{"compound": "AgORb₃ (213̄0)", "space_group": "P6₃/mmc, #194", "method": "r2SCAN", "γ_surf [J/m2]": 0.13}
{"compound": "BF₈Ta", "space_group": "P2₁, #4", "method": "r²SCAN+rVV10", "formation energy [eV atom⁻¹]": -3.28}
{"compound": "Be₃Se₄Zn", "space_group": "P4̄3m, #215", "method": "r2SCAN", "cell volume per atom [Å³/atom]": 18.5}
{"compound": "kappa-gallium(III) oxide", "space_group": "Pna2₁, #33", "system": "non-spin-polarized", "method": "r2SCAN", "formation energy [eV atom⁻¹]": -2.07, "observed": "Ga2O3 (C2/m): formation enthalpy = -1089 kJ/mol, or -2.258 eV/atom (298 K, Kubaschewski thermochemical tables)"}
{"compound": "CaNi₃Se₄", "space_group": "R3̄m, #166", "method": "r2SCAN", "mass density [g cm⁻³]": 5.55, "decomposition energy ΔEd (compound minus competing phases) [meV/atom]": 199, "cohesive energy of the solid [eV atom⁻¹]": 3.91, "density of states at the Fermi level [per eV per atom]": 0.50}
{"compound": "InNbTe₃", "space_group": "Pc, #7", "method": "r²SCAN+rVV10", "magnetic moment [μB per atom]": 0.00}
{"compound": "Cs4Sb2IBrCl10", "space_group": "P4mm", "system": "(100) surface", "method": "r2SCAN", "remark": "may be polar", "γ_surf [J/m2]": 0.13}
{"compound": "ordered HfNbMn₃Ga₀.₅Al₀.₅ (0001)", "space_group": "R3m, #160", "method": "r2SCAN", "γ_surf [J/m2]": 2.01}